Calculated properties

Task: estimate the r2SCAN+U+rVV10 result for titanium trichloride in P-1.
Answer: largest atomic magnetic moment 0.82 Bohr magnetons, μ_0M_s 0.00 T and FM stabilisation energy against the most favourable competing order -3.8 meV per magnetic atom

Task: estimate the HSE06 result for KLaN2H2 in I4/mcm.
Answer: net spin moment 0.0 μB/atom

Q: What does r²SCAN give for LaPd2Sb2 in P4/nmm?
A: The mean atomic volume is 23 Å3/atom.

Q: What does r²SCAN give for OsAl in P4/nmm?
A: The formation energy from the elements is -0.2 eV atom⁻¹.
As measured, OsAl (Pm-3m) has a formation enthalpy of -77 kJ/mol (powder, direct synthesis calorimetry).

Q: What does r²SCAN give for RhSn2 in Cmce?
A: The shear modulus G is 53 GPa and the elastic modulus (E) is 138 GPa.

Q: What does r2SCAN+U give for SrNi2F6 in Fm-3m?
A: The net spin moment is 0.0 μB/atom.

Task: estimate the r²SCAN result for Hf4CoP in P6222.
Answer: net spin moment 0.0 μB/atom

Task: estimate the GGA-PBE result for LiSbO2 in Pc.
Answer: density ρ 3.79 g/cm3 and cohesive energy of the solid 4.23 eV atom⁻¹

Task: estimate the GGA-PBE result for UTaB4 in Cmmm.
Answer: largest atomic magnetic moment 1.09 Bohr magnetons, μ_0M_s 0.00 T, magnitude of the spin polarization at the Fermi level 0.0 % and FM stabilisation energy against the most favourable competing order -11 meV per magnetic atom

Task: estimate the r²SCAN result for LiZrRhPb in P4mm.
Answer: formation energy from the elements -0.4 eV atom⁻¹

Task: estimate the r²SCAN result for RbEuCl3 in Pnma.
Answer: largest atomic magnetic moment 6.87 Bohr magnetons, μ_0M_s 0.49 T and FM stabilisation energy against the most favourable competing order 1 meV per magnetic atom

Q: What does r²SCAN give for LiNbMoO6 in P-4?
A: The net spin moment is 0.0 μB/atom.